DFT results

[PBE] cubic BeNi (Pm-3m): cell volume per atom = 8.9 A^3/atom
[MACE-MPA-0 (machine-learned potential)] ZnTe (F-43m), +1% biaxial strain in the (001) plane: cell volume per atom = 30.1 A^3/atom [observed: unstrained ZnTe (F-43m): volume = 28.22 Å³/atom (diffraction)]